DFT results

Task: estimate the SevenNet-0 (machine-learned potential) result for HfZrTiGeO₈ (space group I4̄).
Answer: elastic stiffness constant C44 46.14 GPa, highest zone-center phonon frequency of the computed cell 725.9 1/cm, Hill-averaged Poisson ratio 0.378, longitudinal sound speed in the polycrystalline material 6.399 km s⁻¹, transverse acoustic velocity vT in polycrystalline form 2.838 km s⁻¹ and Debye temperature (elastic) 431.3 K

Task: estimate the LDA result for the neutral Se vacancy in ZrSeTe (space group P3m1) (cell size N_atoms = 27).
Answer: N(E) within ~0.4 eV of EF 0.370 states/eV per atom

Q: What does PBE give for the (001) surface of Ta3N5 (space group Cmcm) (10.3 Å film)?
A: The average nearest-neighbour interatomic distance is 1.960 angstrom, the z_max − z_min of the slab's atomic positions is 9.164 angstrom and the minimum nearest-neighbour distance is 1.859 angstrom.

Q: What does rVV10 give for ordered SnS₁.₂₅Te₀.₇₅ (space group R3m) (remark: doubtful: it includes the strain energy of another functional's geometry)?
A: The E_form is -0.3 eV/atom.

Task: estimate the PBEsol result for half-Heusler TiNiSi.
Answer: average volume per atom 14 A^3/atom
Experimentally, TiNiSi (Pnma) has a volume of 13.19 Å³/atom (diffraction).

Task: estimate the HSE06@PBE result for a sheet of In5GaSe6 (space group Cm) (2 layers).
Answer: calculated smallest direct gap 1.725 eV

Q: What does PBE give for a Ni substitutional on Co in C15 TaCo₂ (substituted fraction x = 1/16)?
A: The N(E) within ~0.4 eV of EF is 1.417 states/eV per atom, the near-EF spin polarization is -12.22 % and the largest single-site spin moment (m_max) is 0.377 μ_B.

Q: What does PBE give for the (010) ordered Mg₁.₅Zn₀.₅In surface (space group P6̄2m) (19.9 Å thick film)?
A: The workfunction is 3.7 eV.

Task: estimate the PET-OMAD-S (machine-learned potential) result for Li3NbTeS3 (space group R3m).
Answer: shear modulus (VRH average) 5.29 GPa, isotropic Young's modulus in the Voigt–Reuss–Hill (VRH) scheme 13.43 GPa, highest zone-center phonon frequency of the computed cell 471.5 1/cm, E_mix (ref. Li₃NbS₄ and Li₃NbTe₄, both P4̄3m) -7.239 meV atom⁻¹, Hill-averaged Poisson ratio 0.270 and longitudinal sound speed in the polycrystalline material 2.611 km s⁻¹

Q: What does PBE give for the (112̄0) ordered Hf₀.₅Ti₀.₅N surface (space group P6̄m2) (6.1 Å thick film) (remark: doubtful: it includes the strain energy of another functional's geometry)?
A: The γ_surf is 2.6 J/m2.

Task: estimate the PBE+D3(BJ) result for the (112̄0) ordered Sn₀.₂₅Si₀.₂₅Ge₀.₅ surface (space group R3m) (film thickness: 4.1 Å, termination: H).
Answer: IP 4.9 eV

Task: estimate the PBEsol result for Sn substituting for Nb in Ta2NbWMo2 (space group Cmm2) (1 in 4).
Answer: substitution energy E_sub 0.8 eV

Q: What does PBE give for substitutional As in S (sulphur) (space group P3₂21) (substituted fraction x = 1/27) (remark: doubtful)?
A: The cell parameter a is 5.168 angstrom.

Q: What does PET-OMat-S (machine-learned potential) give for a Sb substitutional on P (site 2 of 4) in ordered In₀.₂₅Ga₀.₇₅P (space group R3m) (substituted fraction x = 1/16)?
A: The substitution energy E_sub is 0.9 eV.

Task: estimate the SCAN result for a neutral lattice vacancy in Se (elemental selenium) (space group P3₁21) (27-site supercell, all Δμ = 0 relative to the elemental phases) (remark: doubtful: it includes the strain energy of another functional's geometry).
Answer: E_form 1.0 eV

Q: What does MS2 give for the (110) intermetallic RuIrGaAl surface (space group P4mm) (6.3 Å thick film) (remark: doubtful: it includes the strain energy of another functional's geometry)?
A: The γ_surf is 2.3 J/m2.